## monoclinic Zr3Ti2VCu2 (C2, No. 5)
PET-OMat-S (machine-learned potential) results
volume: 17.5 Å³ per atom

## trigonal SnY4S7 (P-3m1, No. 164)
DFT-LDA results
volume: 23.8 Å³ per atom

## alpha-GeSe (Pnma), +0.75% uniaxial strain along [010]
rev-vdW-DF2 results
volume: 23.6 Å³ per atom
expt.: unstrained GeSe (Pnma): volume 22.91 Å³/atom (diffraction)

## monoclinic Co3NiAl2 (Cm, No. 8)
GGA-PBEsol results
volume: 11.2 Å³ per atom

## trigonal NaHg2LaP2 (P-3m1, No. 164)
r2SCAN meta-GGA results
volume: 23.7 Å³ per atom

## BaMgZn2 (R3m), -2% uniaxial strain along [0001]
r2SCAN+SOC results
volume: 27.1 Å³ per atom

## monoclinic Co3Pd2Si5 (C2/m, No. 12)
r2SCAN meta-GGA results
volume: 12.6 Å³ per atom

## tetragonal TaPd6Al (P4/mmm, No. 123), +2% uniaxial strain parallel to [001]
GGA-PBEsol results
volume: 14.7 Å³ per atom

## MoZn6 (Fm-3m)
GGA-PBEsol results
volume: 15.6 Å³ per atom

## FeSi2 (Fm-3m)
GGA-PBEsol results
volume: 12.8 Å³ per atom
expt.: FeSi2 (P4/mmm): volume 12.47 Å³/atom (diffraction)

## rhombohedral InGa6N7 (R3m, No. 160)
GGA-PBEsol results
volume: 11.9 Å³ per atom

## triclinic Cd2SnPbPAs3 (P1, No. 1), +3% isotropic strain within the (001) plane
GGA-PBEsol results
volume: 28.6 Å³ per atom

## monoclinic indium monoselenide
r2SCAN+D3(BJ) results
volume: 26.8 Å³ per atom

## trigonal Ga4AlBAs6 (P3m1, No. 156)
DFT-LDA results
volume: 20.9 Å³ per atom

## monoclinic Y2ZnSnO6 (C2/m, No. 12), at p = 5 GPa
r2SCAN meta-GGA results
volume: 12.0 Å³ per atom

## triclinic C14H16Cl2N2O6 (P-1, No. 2)
rVV10 results
volume: 9.5 Å³ per atom
expt.: volume 9.91 Å³/atom (180 K, diffraction)

## rhombohedral Sr3BiO6 (R-3, No. 148), +0.5% uniaxial strain parallel to [0001]
r2SCAN meta-GGA results
volume: 16.6 Å³ per atom

## Ti3N (P6322)
MACE-MPA-0 (machine-learned potential) results
volume: 13.9 Å³ per atom

## Cu2NiSn (R3m), at 2.5 GPa
HSE06 hybrid DFT results
volume: 13.5 Å³ per atom
expt.: Cu2NiSn (Fm-3m) at ambient pressure: volume 13.26 Å³/atom (diffraction)

## reidite (ZrSiO4) (I41/a)
HSE06 hybrid DFT results
volume: 9.8 Å³ per atom
expt.: volume 9.81 Å³/atom (diffraction)

## cubic SrP6 (Pm-3m, No. 221)
WC results
volume: 26.4 Å³ per atom

## orthorhombic Pb2Zn3S2Se3 (Imm2, No. 44)
WC results
volume: 26.8 Å³ per atom

## triclinic C3H6Cl6Si3 (P-1, No. 2), at p = 0.5 GPa
r2SCAN+D3(BJ) results
volume: 16.0 Å³ per atom
expt.: C3H6Cl6Si3 (P-1) at ambient pressure: volume 17.37 Å³/atom (293 K, diffraction)

## tetragonal Ta2Ga (I4/mmm, No. 139)
HSE06 hybrid DFT results
volume: 17.0 Å³ per atom